DFT results

Formula & Symmetry & System & Functional & Remark & Result & observed \\
\hline
TiMoSi2 & P21/m & (110) surface, 9.2 Å film & vdW-DF-cx & - & density of states within about 0.2 eV of the Fermi level 0.632 states/eV per atom & - \\
rhombohedral BiSbSTe$_{2}$ & R3m, No. 160 & - & TPSS & - & calculated gap between filled and empty levels 0.193 eV & - \\
triclinic ZnCd$_{6}$S$_{7}$ & P1, No. 1 & neutral interstitial S (S$_{\mathrm{i}}$), 28-atom cell & PBE0@PBE & - & calculated widest gap near the Fermi level 2.503 eV; calculated gap between filled and empty levels 2.503 eV & - \\
monoclinic SnAl$_{2}$Ga$_{2}$O$_{8}$ & C2/m, No. 12 & - & r²SCAN & - & lattice constant a 11.96 Å; lattice constant b 3.055 Å; lattice constant c 9.467 Å & - \\
tetragonal Mo$_{4}$Ta & I4/m, No. 87 & - & LDA & - & calculated band gap 0.00 eV & - \\
ZnSiN2 & R3m & O substituting for N (next to 3 Si and 1 Zn), 1 in 14 & PBEsol+D3(BJ) & - & calculated gap between filled and empty levels 0.000 eV & - \\
4H-SiC & P63mc & neutral C interstitial, 72-atom cell & r²SCAN & - & net spin moment of the cell 2 μB; largest spin moment on one atom 0.240 μB & - \\
orthorhombic Ti$_{3}$HfN$_{2}$ & Amm2, No. 38 & - & GGA-PBEsol & - & lattice constant a 3.065 Å; lattice constant b 6.946 Å; lattice constant c 7.216 Å; density 7.567 g/cm³; mean distance to the nearest neighbour 2.089 Å; shortest distance between two atoms 2.068 Å & - \\
orthorhombic GeSi$_{2}$N$_{4}$ & Imma, No. 74 & substitutional O impurity at the N site (O$_{\mathrm{N}}$) (next to 1 Ge and 3 Si), 1 in 16 & r²SCAN+D3(BJ) & - & substitution energy -0.35 eV & - \\
PdNiGe2 & Pmn21 & (010) surface, 11.2 Å film & GGA-PBE & - & density of states within about 0.2 eV of the Fermi level 0.457 states/eV per atom & - \\
hexagonal Pt$_{6}$Si$_{2}$Ge & P$\bar{6}$, No. 174 & - & rSCAN & doubtful: it includes the strain energy of another functional's geometry & formation energy -0.55 eV/atom & - \\
triclinic Sn$_{6}$S$_{3}$SeTe$_{2}$ & P$\bar{1}$, No. 2 & neutral Se antisite on the S site (Se$_{\mathrm{S}}$) (site 2 of 2), 24-atom cell, from the pure elements & r²SCAN & doubtful: it includes the strain energy of another functional's geometry & formation energy 0.16 eV & - \\
Sc$_{2}$Sb$_{2}$Se$_{3}$STe$_{2}$ & - & 2D sheet & GGA-PBE & - & mean distance to the nearest neighbour 2.751 Å; height between the outermost atoms 6.819 Å; lattice constant a 4.060 Å; lattice constant b 7.031 Å; mean distance from Se to its 3 nearest neighbours 2.745 Å; mean distance from S to its 3 nearest neighbours 2.529 Å & - \\
(11$\bar{2}$0) rhombohedral Pb$_{2}$SeTe surface & R$\bar{3}$m, No. 166 & 9.0 Å film & GGA-PBE & - & surface energy 0.24 J/m2 & - \\
trigonal Ga$_{2}$InSbAs$_{2}$ & P3m1, No. 156 & neutral interstitial Ga (Ga$_{\mathrm{i}}$), 24-atom cell, from the pure elements & LDA & - & formation energy 1.65 eV & - \\
GdN & Fm-3m & (001) surface, 19.7 Å film & GGA-PBE & - & magnetic moment 3.50 μB/atom & - \\
CuSnO2 & P4mm & sheet, 3 layers & PBE+D3(BJ) & doubtful: the k-mesh, or the interpolation on it, may be too coarse & work function 4.95 eV & - \\
trigonal SnGe & P3m1, No. 156 & - & r²SCAN & - & lattice constant a 4.329 Å; lattice constant c 7.113 Å & - \\
(110) tetragonal Al$_{2}$CuTi surface & P4/mmm, No. 123 & 4.0 Å film & GGA-PBEsol & - & surface energy 1.60 J/m2 & - \\
tetragonal Ga$_{6}$PdLa & P4/mmm, No. 123 & neutral vacant Pd site (Va$_{\mathrm{Pd}}$), 32-atom cell & GGA-PBE & - & density of states within about 0.4 eV of the Fermi level 0.339 states/eV per atom & - \\
(110) fluorite-type CuAl$_{2}$ surface & Fm$\bar{3}$m, No. 225 & 6.1 Å film & GGA-PBEsol & - & density of states within about 0.2 eV of the Fermi level 0.438 states/eV per atom & - \\
rhombohedral HgZnSTe & R3m, No. 160 & - & r²SCAN & doubtful: the gap is so narrow that the bands may be crossed or inverted & calculated band gap 0.08 eV & - \\
trigonal MgSnN$_{2}$ (magnesium tin nitride) & P3m1, No. 156 & - & PET-OMAD-S (machine-learned potential) & - & bulk modulus 122 GPa & - \\
tetragonal AgYSb$_{2}$ & P4/nmm, No. 129 & - & GGA-PBEsol & - & volume 23.5 Å³/atom & - \\
Ga3PBi2 & Imm2 & (100) surface, 6.4 Å film & LDA & - & work function 4.75 eV & - \\
orthorhombic Zr$_{2}$LaNaO$_{6}$ & Imm2, No. 44 & - & r²SCAN & - & lattice constant a 5.807 Å; lattice constant b 8.095 Å; lattice constant c 5.752 Å & - \\
rhombohedral NbTaC$_{2}$ & R$\bar{3}$m, No. 166 & neutral Nb antisite on the Ta site (Nb$_{\mathrm{Ta}}$), 28-atom cell, from the pure elements & LDA & - & formation energy 0.05 eV & - \\
orthorhombic TiSiO$_{4}$ (titanium orthosilicate) & Pmn2$_{1}$, No. 31 & (100) surface, 8.4 Å film & LDA & doubtful: it includes the strain energy of another functional's geometry & surface energy 1.84 J/m2 & - \\
(110) tetragonal AlSc$_{4}$N$_{5}$ surface & I4/mmm, No. 139 & 4.4 Å film & GGA-PBEsol & - & ionization potential 3.47 eV & - \\
zhangpeishanite (BaFCl) & - & neutral vacant Ba site (Va$_{\mathrm{Ba}}$), 24-atom cell, from the pure elements & r²SCAN & - & formation energy 12.53 eV & - \\
monoclinic AlInP$_{2}$ & Cm, No. 8 & - & HSE06@PBE & - & calculated band gap 2.35 eV & In0.5Al0.5P (zincblende random alloy, F-43m): smallest direct gap 2.6 eV (film, low-temperature optical absorption) \\
orthorhombic SnGeSe$_{2}$ & Pmc2$_{1}$, No. 26 & 2D sheet, 1 layer & HSE06@PBE & - & calculated band gap 1.55 eV & - \\